{"formula": "Sc4AsTeSe3", "sg": "P1", "case": "chemically ordered, Cm", "xc": "r2SCAN", "unit-cell edge length a [angstrom]": 5.617, "b lattice parameter [angstrom]": 6.726, "length of lattice vector c [angstrom]": 6.782, "crystallographic density Dx [g/cm3]": 4.851, "mean distance to the closest neighbouring atom [angstrom]": 2.666}
{"formula": "Pb2CdBr6", "sg": "P-31m", "xc": "r2SCAN+rVV10", "unit-cell edge length a [angstrom]": 7.403, "length of lattice vector c [angstrom]": 6.346, "crystallographic density Dx [g/cm3]": 5.548, "mean distance to the closest neighbouring atom [angstrom]": 2.859}
{"formula": "In5AlP4Sb2", "sg": "Cm", "case": "+1% uniaxial strain along [010]", "xc": "r2SCAN", "unit-cell edge length a [angstrom]": 22.25, "b lattice parameter [angstrom]": 4.328, "length of lattice vector c [angstrom]": 7.379, "crystallographic density Dx [g/cm3]": 4.805, "mean distance to the closest neighbouring atom [angstrom]": 2.548, "shortest Sb nearest-neighbour distance [angstrom]": 2.634}
{"formula": "VBr3", "sg": "C2/m", "case": "spins ferromagnetic", "xc": "r2SCAN+D3(BJ)", "unit-cell edge length a [angstrom]": 6.371, "b lattice parameter [angstrom]": 11.05, "length of lattice vector c [angstrom]": 6.492, "crystallographic density Dx [g/cm3]": 4.459, "mean distance to the closest neighbouring atom [angstrom]": 2.535, "lattice angle β of the conventional cell [°]": 108.7, "observed": "VBr3 (R-3): density 4.2 g/cm³ (293 K, pyknometry)"}
{"formula": "Zn2Ga2N2SO", "sg": "Pm", "xc": "PBEsol", "unit-cell edge length a [angstrom]": 5.522, "b lattice parameter [angstrom]": 3.276, "length of lattice vector c [angstrom]": 5.885, "crystallographic density Dx [g/cm3]": 5.403, "mean distance to the closest neighbouring atom [angstrom]": 1.980, "lattice angle β of the conventional cell [°]": 91.47}
{"formula": "Ir6NiRu", "sg": "Cmmm", "case": "-1.2% equibiaxial strain in (001)", "xc": "r2SCAN", "unit-cell edge length a [angstrom]": 5.324, "b lattice parameter [angstrom]": 7.524, "length of lattice vector c [angstrom]": 5.423, "crystallographic density Dx [g/cm3]": 20.07, "mean distance to the closest neighbouring atom [angstrom]": 2.662, "shortest Ru nearest-neighbour distance [angstrom]": 2.662}
{"formula": "VMo4Sn", "sg": "Cmmm", "xc": "r2SCAN", "unit-cell edge length a [angstrom]": 4.429, "b lattice parameter [angstrom]": 13.22, "length of lattice vector c [angstrom]": 3.277, "crystallographic density Dx [g/cm3]": 9.575, "mean distance to the closest neighbouring atom [angstrom]": 2.719, "shortest Mo nearest-neighbour distance [angstrom]": 2.700}
{"formula": "HfTiGe", "sg": "P4/nmm", "case": "+1% equibiaxial strain in (110)", "xc": "r2SCAN", "unit-cell edge length a [angstrom]": 3.802, "length of lattice vector c [angstrom]": 7.416, "crystallographic density Dx [g/cm3]": 9.266, "mean distance to the closest neighbouring atom [angstrom]": 2.716, "shortest Hf nearest-neighbour distance [angstrom]": 2.761, "distance from Hf to its farthest first-shell neighbor [angstrom]": 2.813}
{"formula": "Ni5Al6", "sg": "Immm", "xc": "r2SCAN", "unit-cell edge length a [angstrom]": 3.999, "b lattice parameter [angstrom]": 5.760, "length of lattice vector c [angstrom]": 11.93, "crystallographic density Dx [g/cm3]": 5.505, "mean distance to the closest neighbouring atom [angstrom]": 2.451}
{"formula": "C4H8N10O8", "sg": "P-1", "case": "P = 3 GPa", "xc": "r2SCAN+D3(BJ)", "unit-cell edge length a [angstrom]": 5.618, "b lattice parameter [angstrom]": 6.999, "length of lattice vector c [angstrom]": 7.620, "crystallographic density Dx [g/cm3]": 2.119, "mean distance to the closest neighbouring atom [angstrom]": 1.195, "shortest O nearest-neighbour distance [angstrom]": 1.221, "observed": "C4H8N10O8 (P-1): a = 5.769, b = 7.321, c = 8.406 Å (single crystal, 296 K, single-crystal X-ray diffraction, on the paper's own axes)"}
{"formula": "LaGd3Cd12", "sg": "P-6m2", "xc": "PBEsol", "unit-cell edge length a [angstrom]": 6.632, "length of lattice vector c [angstrom]": 9.817, "crystallographic density Dx [g/cm3]": 8.701, "mean distance to the closest neighbouring atom [angstrom]": 3.074}
{"formula": "InAl5P6", "sg": "C222", "case": "-1.5% equibiaxial strain in (001)", "xc": "r2SCAN", "unit-cell edge length a [angstrom]": 5.454, "b lattice parameter [angstrom]": 16.37, "length of lattice vector c [angstrom]": 5.622, "crystallographic density Dx [g/cm3]": 2.882, "mean distance to the closest neighbouring atom [angstrom]": 2.371, "shortest P nearest-neighbour distance [angstrom]": 2.354}
{"formula": "PbHgTe2", "sg": "C2/m", "xc": "r2SCAN", "unit-cell edge length a [angstrom]": 7.658, "b lattice parameter [angstrom]": 13.58, "length of lattice vector c [angstrom]": 7.673, "crystallographic density Dx [g/cm3]": 8.700, "mean distance to the closest neighbouring atom [angstrom]": 3.045, "lattice angle β of the conventional cell [°]": 107.9}
{"formula": "Ba3Pd2Zn2", "sg": "Immm", "xc": "r2SCAN", "unit-cell edge length a [angstrom]": 4.467, "b lattice parameter [angstrom]": 4.641, "length of lattice vector c [angstrom]": 20.29, "crystallographic density Dx [g/cm3]": 5.967, "mean distance to the closest neighbouring atom [angstrom]": 2.942}
{"formula": "Pd8Se7S", "sg": "P1", "xc": "r2SCAN", "unit-cell edge length a [angstrom]": 6.729, "b lattice parameter [angstrom]": 6.772, "length of lattice vector c [angstrom]": 6.920, "crystallographic density Dx [g/cm3]": 7.564, "mean distance to the closest neighbouring atom [angstrom]": 2.418, "shortest Pd nearest-neighbour distance [angstrom]": 2.341}
{"formula": "Co4RhNiAl6", "sg": "Imm2", "xc": "PBEsol", "unit-cell edge length a [angstrom]": 4.048, "b lattice parameter [angstrom]": 5.708, "length of lattice vector c [angstrom]": 12.15, "crystallographic density Dx [g/cm3]": 6.617, "mean distance to the closest neighbouring atom [angstrom]": 2.450, "shortest Rh nearest-neighbour distance [angstrom]": 2.503}